Simulation summary

According to revTPSS, tetragonal SrMoO4 has an E_form of -2.52 eV/atom. As measured, it has a formation enthalpy of -1548 kJ/mol (powder, 298.15 K, solution calorimetry).
According to B3LYP, monoclinic YCl3 (C2/m) (remark: it relaxed far from the starting structure) has an E_form of -2.61 eV/atom. Experiment gives it a formation enthalpy of -974.3 kJ/mol (298 K).
According to PBE0, monoclinic LiYbW2O8 (P2/c) has an E_form of -2.50 eV/atom.
According to PBEsol, L12-ordered CoPt3 has an E_form of -0.05 eV/atom.
According to r2SCAN+D3, chernovite (YAsO4) has an E_form of -2.66 eV/atom.
According to RPBE, MnP-type NiSi (Pnma) has an E_form of -0.46 eV/atom. In the lab, it shows a formation enthalpy of -85.9 kJ/mol.
According to vdW-DF2, Tl2Ba2CaCu2O8 (I4/mmm) has an E_form of -1.77 eV/atom.
According to optB86b-vdW, chalcopyrite CdSnAs2 (I-42d) has an E_form of -0.09 eV/atom. In experiments on it, the formation enthalpy is -60.7 kJ/mol.